[DFT (PBEsol)] trigonal Pt9FeMn2 (P-3m1, trigonal): B_0 = 255 GPa
[rSCAN] cubic InIrHfMg (F-43m, cubic): ΔE_f = -0.52 eV atom⁻¹
[PET-OMat-S (machine-learned potential)] hexagonal Al2PtIrMg4 (P-6m2, hexagonal): B_0 = 91 GPa
[HSE06 hybrid DFT] CaAl2O4 (P21/m), -1.2% uniaxial strain along [100]: calculated band gap = 6.88 eV
[DFT (PBEsol)] NiAs-type titanium(II) selenide, -2% isotropic strain within the (11-20) plane (remark: doubtful): mean Fermi speed = 2.483 10⁵ m/s
[DFT (PBEsol)] Pt2NiCuAl2 (R3m), +2.25% shear strain between [1-100] and [11-20]: near-Fermi-level density of states (DOS, window half-width ≈ 0.2 eV) = 0.518 states/eV per atom, strain energy E_s = 0.052 meV atom⁻¹, tangential stress = 0.038 GPa
[DFT (PBEsol)] Sc2InGaN4 (R-3m): ΔE_f = -1.01 eV atom⁻¹
[MACE-MPA-0 (machine-learned potential)] rhombohedral PbCdS2 (R3m, rhombohedral), using the CdHgS2 cell parameters (remark: without LO-TO splitting): maximum zone-center phonon frequency (no LO-TO splitting) = 317 cm⁻¹
[mBEEF] orthorhombic Ta4CN3 (Pmm2, orthorhombic): ΔE_f = -0.93 eV atom⁻¹
[HISS] tetragonal sodium monoxide (Na2O) (P4_2/mnm, tetragonal): calculated band gap = 3.26 eV
[PET-OMat-S (machine-learned potential)] rhombohedral NiCo3Te8 (R-3, rhombohedral): polycrystalline transverse sound velocity = 2.365 km s⁻¹, θ_D from elastic constants = 282.6 K
[r2SCAN meta-GGA] c-boron nitride, under uniaxial strain of +2% in the [001] direction, other dimensions fixed (remark: without LO-TO splitting): maximum zone-center phonon frequency (no LO-TO splitting) = 1022 cm⁻¹; vs experimental value: unstrained BN (zinc blende, F-43m): highest zone-centre phonon = 1055 cm⁻¹ (UV Raman)
[PET-MAD-S 1.6+D3(BJ) (machine-learned potential)] tetragonal Cu2AuPSe4 (I-42m, tetragonal) (remark: without LO-TO splitting): maximum zone-center phonon frequency (no LO-TO splitting) = 357 cm⁻¹
[r2SCAN meta-GGA] rhombohedral FeSc2KO6 (R-3, rhombohedral): calculated band gap = 1.26 eV
[r2SCAN meta-GGA] tetragonal Ti3Si4 (I4/mmm, tetragonal): ΔE_f = -0.34 eV atom⁻¹
[r2SCAN meta-GGA] Sn3SiO8 (C2): ΔE_f = -1.79 eV atom⁻¹
[MACE-MPA-0 (machine-learned potential)] monoclinic strontium dioxide (SrO2) (C2/c, monoclinic): volume = 15.6 Å³/atom; vs experimental value: SrO2 (I4/mmm): volume = 13.76 Å³/atom (diffraction)
[rev-vdW-DF2] Sn2SSe3 (P-1): volume = 26.8 Å³/atom
[DFT (PBEsol)] tetragonal InV2 (I4/mmm, tetragonal): θ_D from elastic constants = 454.1 K
[SevenNet-l3i5 (machine-learned potential)] trigonal Ag2Au2CaBa (P-3m1, trigonal), at a pressure of 4 GPa: volume = 24.7 Å³/atom
[r2SCAN meta-GGA] hexagonal MoNb2Ta2P5 (P-6m2, hexagonal): ΔE_f = -0.98 eV atom⁻¹
[r²SCAN+SOC] tetragonal InPt3 (I4/mmm, tetragonal): near-Fermi-level density of states (DOS, window half-width ≈ 0.2 eV) = 0.582 states/eV per atom
[B1WC] B3PAsSb (Imm2), at 3 GPa: calculated E_g^dir = 1.347 eV
[DFT-LDA] TiSi2C3 (P3m1): hole effective mass (harmonic mean over directions) = 0.822 m_0
[TM] tetragonal ZnCu2Au (I-4m2, tetragonal): calculated band gap = 0.00 eV
[HSE06 hybrid DFT] SnGe7C2 (I-4m2), +2% biaxial strain in the (100) plane: calculated band gap = 0.00 eV
[DFT (PBEsol)] tetragonal Al5ScY4 (P4/mmm, tetragonal): near-Fermi-level density of states (DOS, window half-width ≈ 0.2 eV) = 0.378 states/eV per atom, shear modulus (VRH average) = 38.25 GPa, Hill-averaged Young's modulus = 96.84 GPa, elastic stiffness constant C11 = 88.46 GPa, elastic stiffness constant C12 = 55.45 GPa, elastic stiffness constant C13 = 61.63 GPa
[r2SCAN meta-GGA] MgZnCuInS4 (I-4), +4.5% shear strain between [001] and [110]: average nearest-neighbor distance ⟨d_NN⟩ = 2.353 angstrom, minimum first-shell distance around S = 2.312 angstrom, largest S–ligand distance in the first coordination shell = 2.489 angstrom
[HSEsol] orthorhombic Pb3GeS3Se (Pmmm, orthorhombic), using the SnPb3S3Se cell parameters: calculated band gap = 0.30 eV
[HISS] monoclinic InGe2 (C2/m, monoclinic) (remark: doubtful; without LO-TO splitting): maximum zone-center phonon frequency (no LO-TO splitting) = 127 cm⁻¹
[PET-OMat-S (machine-learned potential)] cubic LiNiRhSc (F-43m, cubic): volume = 14.3 Å³/atom
[r2SCAN meta-GGA] rhombohedral AlZr2B6 (R-3m, rhombohedral): ρ_calc = 5.163 g/cm^3, average nearest-neighbor distance ⟨d_NN⟩ = 2.010 angstrom, a-axis length = 5.363 angstrom, cell length c = 10.62 angstrom, mean bond length at the Zr site for 12-fold coordination = 2.519 angstrom, mean bond length at the Al site for 12-fold coordination = 2.512 angstrom